crystal & symmetry & case & functional & remark & result & observed \\
\hline
Be (11$\bar{2}$0) & P6$_3$/mmc, No. 194 & film 10.2 angstroms in thickness & GGA-PBEsol & - & work function 4.07 eV & Be (P63/mmc): work function = 4.98 eV \\
Al$_2$VTi$_3$C$_2$ & P3m1, No. 156 & manganese atom occupying a titanium lattice site (site 3 of 3), 1 of 12 replaced & GGA-PBEsol & - & substitution energy 1.32 eV & - \\
CdPtSb$_3$ & I4mm, No. 107 & two-dimensional structure, 3 ML & r2SCAN meta-GGA & - & density of states within about 0.2 eV of the Fermi level 0.467 states/eV per atom & - \\
wurtzite ZnS & P63mc & (11-20) surface, 7.7 Å film & GGA-PBE & - & electron affinity 3.58 eV & ZnS (cubic, F-43m): electron affinity = 3.9 eV (298 K) \\
PbMg (100) & Pmma, No. 51 & film 16.0 angstroms in thickness & GGA-PBEsol & - & mean distance to the nearest neighbour 3.181 Å; distance between the film's outermost nuclei 13.31 Å; shortest distance between two atoms 3.179 Å & - \\
NiFe & C2/m & (001) surface, 8.5 Å film & GGA-PBEsol & - & computed band gap 0.00 eV & - \\
ScSbSe2Te & R3m & sheet, 3 layers & HSE06 hybrid DFT & doubtful & work function 6.31 eV & - \\
ordered KAg$_2$Cl$_2$I$_{0.5}$Br$_{0.5}$ & Pm, No. 6 & - & GGA-PBEsol & - & energy of formation -0.92 eV/atom & - \\
ordered Mg$_{0.5}$Zn$_{0.5}$Se (11$\bar{2}$0) & P3m1, No. 156 & film 4.1 angstroms in thickness & PET-OMat-S+D3(BJ) (machine-learned potential) & - & surface energy 0.49 J/m2 & - \\
wilkmanite (Ni$_3$Se$_4$) & - & chlorine atom occupying a selenium lattice site (4-fold site), 1 of 16 replaced & r2SCAN meta-GGA & - & lattice constant a 12.16 Å; lattice constant b 3.609 Å; lattice constant c 6.140 Å; mean distance from the doped site to its 4 nearest neighbours 2.511 Å; change in volume per atom 0.410 % & - \\
CoMo$_2$S$_4$ (100) & C2/m, No. 12 & film 16.9 angstroms in thickness & GGA-PBE & - & work function 3.83 eV & - \\
TiSTe & P3m1, No. 156 & two-dimensional structure, 2 ML & rVV10 & doubtful & density of states within about 0.2 eV of the Fermi level 0.396 states/eV per atom & - \\
wurtzite SiC (11$\bar{2}$0) & - & film thickness: 7.7 Å, termination: H & GGA-PBEsol & - & ionization energy 5.15 eV & - \\
Pb6SeSTe4 & Cmmm & - & MACE-MPA-0 (machine-learned potential) & - & volume 33.3 Å³/atom & - \\
ordered HfS$_{0.5}$SeTe$_{0.5}$ & P3m1, No. 156 & neutral hafnium vacancy defect (next to 3 Se and 3 Te), supercell size: 24 atoms & r²SCAN+D3(BJ) & doubtful & density of states within about 0.4 eV of the Fermi level 0.167 states/eV per atom & - \\
Ti$_2$PbSrO$_6$ & Fm$\bar{3}$m, No. 225 & - & GGA-PBEsol & doubtful & mean electron mass 0.59 m_e & - \\
B1 CaSe & - & neutral interstitial lithium, 32-atom supercell, Se-rich conditions & SevenNet-l3i5 (machine-learned potential) & - & defect formation energy -0.16 eV & - \\
MgGeN$_2$ (11$\bar{2}$0) & R3m, No. 160 & film 4.8 angstroms in thickness & GGA-PBE & - & computed band gap 0.66 eV & MgGeN2 (Pna21): band gap = 4.28 eV (film, optical transmittance) \\
MoSSe & P$\bar{6}$m2, No. 187 & niobium atom occupying a molybdenum lattice site (next to 6 S), 1 of 8 replaced & DFT-LDA & doubtful: it includes the strain energy of another functional's geometry & substitution energy -0.74 eV & - \\
K2ReI4Cl2 & I4/mmm & - & AM05 & - & mean electron mass 0.93 m_e & - \\
CeB$_2$C$_2$ & P4/mbm, No. 127 & - & LAK & doubtful: it includes the strain energy of another functional's geometry & energy of formation -0.57 eV/atom & - \\
AlLiF$_4$ & P$\bar{4}$3m, No. 215 & - & GGA-PBEsol & - & volume 11.9 Å³/atom & - \\
L12 Ni$_3$Pt (111) & Pm$\bar{3}$m, No. 221 & film 4.2 angstroms in thickness & WC & - & net moment 0.65 μB/atom & - \\
ordered MoS$_{1.5}$Se$_{0.5}$ & P$\bar{1}$, No. 2 & tungsten atom occupying a molybdenum lattice site (next to 4 S and 2 Se), 1 of 8 replaced & PET-OMat-S+D3(BJ) (machine-learned potential) & - & substitution energy 0.25 eV & - \\
NiCoFe$_2$ & P4/mmm, No. 123 & - & GGA-PBE & doubtful: it includes the strain energy of another functional's geometry & energy of formation 0.10 eV/atom & - \\
pyrite-type CuS$_2$ & - & - & r²SCAN+D3(BJ) & - & computed band gap 0.00 eV & band gap = 0 eV (a metal, no gap) \\
Ni$_2$ScLuSb$_2$ (11$\bar{2}$0) & R3m, No. 160 & film 8.6 angstroms in thickness & r2SCAN meta-GGA & - & electron affinity 3.62 eV & - \\
ordered GaP$_{0.5}$As$_{0.5}$ & C2, No. 5 & selenium atom occupying a phosphorus lattice site (site 3 of 3), 1 of 9 replaced & r2SCAN meta-GGA & doubtful: it includes the strain energy of another functional's geometry & substitution energy 0.68 eV & - \\
WMo2S6 & Cm & sheet, 1 layer & PBE+D3(BJ) & - & ionization energy 5.81 eV & - \\
KI (001) & Fm$\bar{3}$m, No. 225 & film 17.5 angstroms in thickness & GGA-PBE & - & surface energy 0.08 J/m2 & surface energy = 0.139 J/m² ((001) face, extrapolated to 0 K, cleavage or contact angle) \\
AuPd$_3$Sr$_2$Ge$_4$ & C222, No. 21 & - & r2SCAN meta-GGA & - & density of states within about 0.4 eV of the Fermi level 0.471 states/eV per atom; energy of mixing from SrPd2Ge2 and SrAu2Ge2 in the I4/mmm structure -0.837 meV/atom & - \\
SnPbO$_3$ (110) & Cmcm, No. 63 & film 12.4 angstroms in thickness & GGA-PBEsol & - & electron affinity 3.91 eV & - \\